formula & space group & system & functional & result & observed \\
\hline
strontium plumbate (SrPbO3) & R-3c, No. 167 & - & r2SCAN & volume 15 Å³ per atom & SrPbO3 (Pnma): volume 14.54 Å³/atom (diffraction) \\
ZrTiMoO7 & P21/c & (100) surface & band alignment in G0W0 (on r2SCAN's bands) & ionisation energy by G0W0 9.63 eV; electron affinity by G0W0 at the most stable face 5.35 eV & - \\
Ga1 Ru3 & C2/m, No. 12 & - & r2SCAN & calculated band gap 0.0 eV & - \\
Al1 C1 N1 Si1 & P3m1, No. 156 & - & r2SCAN & density 3.24 g/cm³; cohesive energy 6.10 eV/atom & - \\
Co2 Cu1 H1 O4 & R-3m, No. 166 & - & r2SCAN+U & energy of formation -1.1 eV per atom & - \\
Au1 Cu1 Ge1 Rh2 Zn2 & Imm2, No. 44 & - & r2SCAN & net moment 0.0 μB per atom & - \\
maslovite (BiPtTe) & - & (100) surface, slab: large & the study of adsorption in BEEF-vdW (on RPBE's structures) & spread of the adsorption energy of H over BEEF-vdW's ensemble 0.08 eV; spread of the adsorption energy of CO over BEEF-vdW's ensemble 0.12 eV; spread of the adsorption energy of H less that of CO over BEEF-vdW's ensemble 0.09 eV & - \\
BaSi4O9 & C2/m & (100) surface & r2SCAN & surface energy 0.5 J/m² & - \\
CsRbLiGaAs2 & Pbcm & - & HSE06+D3 & calculated least direct gap 1.47 eV; calculated band gap with spin-orbit coupling 1.40 eV; density 4.81 g/cm³; energy above competing phases 0 meV/atom & - \\
Be6 O24 W5 & P-4, No. 81 & - & r2SCAN & largest atomic moment 0.31 μB; magnetisation 0.03 T & - \\
Ba1 La1 N1 O3 Si1 & Pnma, No. 62 & (101) surface & RPBE & adsorption energy of H by RPBE -0.36 eV & - \\
LiMgZn2GaO5 & C2 & - & r2SCAN+U, scaled to measurement & energy of Mn²⁺'s emission from r2SCAN+U 2.45 eV & - \\
As1 Ca4 Hf1 S23 Sc7 Zr4 & P1, No. 1 & - & r2SCAN+rVV10 & energy of formation -2.1 eV per atom & - \\
Ge4 Se14 Y5 & P-1, No. 2 & - & r2SCAN+rVV10 & shear modulus 14 GPa; Young's modulus 37 GPa & - \\
Cu1 Ni2 O4 & Fd-3m, No. 227 & (111) surface & r2SCAN & work function 4.5 eV & - \\
Li2ThI6 & P-31c & - & HSE06 & calculated least direct gap 3.93 eV; calculated band gap with spin-orbit coupling 3.51 eV & - \\
As8 Sn2 Sr4 Th3 & R-3m, No. 166 & - & HSEsol & net moment 0.0 μB per atom & - \\
Cu1 Li1 N4 P2 & P222_1, No. 17 & - & r2SCAN & shear modulus 111 GPa; Young's modulus 278 GPa & - \\
calcium manganite (CaMnO3) & Pnma, No. 62 & - & r2SCAN & largest atomic moment 2.41 μB; magnetisation 0.00 T; lead of parallel spins over the best other order -42 meV per magnetic atom & ordered moment 2.75 μB (orthorhombic perovskite, for Mn) \\
La1 Mn1 O6 Sr1 Ta1 & P2_1, No. 4 & - & r2SCAN+U & shear modulus 66 GPa; Young's modulus 172 GPa & - \\
Cu4 S2 Te2 Ti1 & Fmm2, No. 42 & - & HSE06 & calculated band gap 1.5 eV & - \\
B2 Ta3 & P4/mbm, No. 127 & - & r2SCAN & bulk modulus 273 GPa & - \\
As2 Cs1 Ir2 & I4/mmm, No. 139 & - & r2SCAN+rVV10 & energy of formation -0.6 eV per atom & - \\
magnesium telluride (MgTe) & F-43m, No. 216 & - & r2SCAN+rVV10 & density 3.78 g/cm³; energy above competing phases -492 meV/atom; cohesive energy 3.19 eV/atom & MgTe (phase not stated): cohesive energy 2.86 eV per atom (heats of formation); MgTe (wurtzite, P63mc): density 3.85 g/cm³ \\
As16 Bi8 O35 & P1, No. 1 & - & r2SCAN+rVV10 & volume 16 Å³ per atom & - \\
BaLuYSn2Se & Pmmn & - & r2SCAN+rVV10 & bulk modulus 60 GPa & - \\
Ba1 C3 Hf12 N12 & C2/m, No. 12 & - & r2SCAN & calculated band gap 0.0 eV & - \\
nickel ditelluride (NiTe2) & P6_3/mmc, No. 194 & - & r2SCAN & volume 24 Å³ per atom & NiTe2 (P-3m1): volume 22.94 Å³/atom (diffraction) \\
K2GeP2 & Ibam & - & r2SCAN+rVV10 & calculated band gap 1.4 eV & - \\
silicon carbide (SiC) & Pbam, No. 55 & - & HSE06 & calculated band gap 3.2 eV & SiC (4H, P63mc): band gap 3.26 eV (indirect) \\
Hf1 N4 Zr2 & I-42d, No. 122 & - & r2SCAN & electronic permittivity by r2SCAN 10.86 & - \\
potassium bismuthate (KBiO3) & P-31c, No. 163 & - & HSE06 & net moment 0.0 μB per atom & - \\